Simulation summary

At the GGA-PBEsol level, a (010) slab of orthorhombic CaMgSi (calcium magnesium silicide) [No. 62] (6.6 Å thick layer) shows an electron affinity (EA) of 3.7 eV.
According to DFT-LDA, a nanosheet of alpha-germanium monoselenide [No. 62] (N = 2 layers) has an electron affinity (EA) of 3.8 eV. When GeSe (Pnma) is measured, the electron affinity is 4.27 eV (ionisation energy less the band gap).
According to HSE06@PBE, the (100) surface of Na2MgCl4 [Pbam] (17.2 Å film) has an electron affinity (EA) of 2.5 eV.
According to GGA-PBEsol, 2H-gallium(III) phosphide(11-20) surface (3.8 Å thick layer) has an electron affinity (EA) of 3.9 eV. When GaP (cubic, F-43m) is measured, the electron affinity is 4 eV.
At the PW91 level, a (010) slab of orthorhombic Ta2O5 (tantalum(V) oxide) [No. 59] (19.7 Å thick layer) shows an electron affinity (EA) of 4.4 eV. Experiment gives Ta2O5 (phase not stated) an electron affinity of 3.3 eV.
According to r²SCAN, a (001) slab of baddeleyite (zirconium oxide) (8.0 Å thick layer) (remark: doubtful: the cells may differ in a second way, such as a distortion that only some of them made, so their differences needn't come from the stated change) has an electron affinity (EA) of 3.1 eV. Measurements on ZrO2 (phase not stated) find an electron affinity of 2.5 eV.
At the vdW-DF-C09 level, β-TaNO(001) surface (5.2 Å thick layer) shows an electron affinity (EA) of 4.6 eV.
At the GGA-PBE level, the (0001) surface of corundum-type In2O3 [R-3c] (7.4 Å film) shows an electron affinity (EA) of 5.0 eV. Experimentally, In2O3 (Ia-3) has an electron affinity of 4.5 eV.
At the GGA-PBEsol level, orthorhombic In3PAsSb(100) surface [No. 44] (11.1 Å thick layer) shows an electron affinity (EA) of 4.2 eV.
According to GGA-PBE, tetragonal Cs2SnBr2I4(101) surface [No. 139] (13.6 Å thick layer) has an electron affinity (EA) of 5.0 eV.
According to GGA-PBE, a (001) slab of cubic MnS2 (manganese disulfide) [No. 205] (5.4 Å thick layer) has an electron affinity (EA) of 4.7 eV.
At the WC level, a sheet of Bi2SbAsSe3Te3 (remark: doubtful) shows an electron affinity (EA) of 4.8 eV.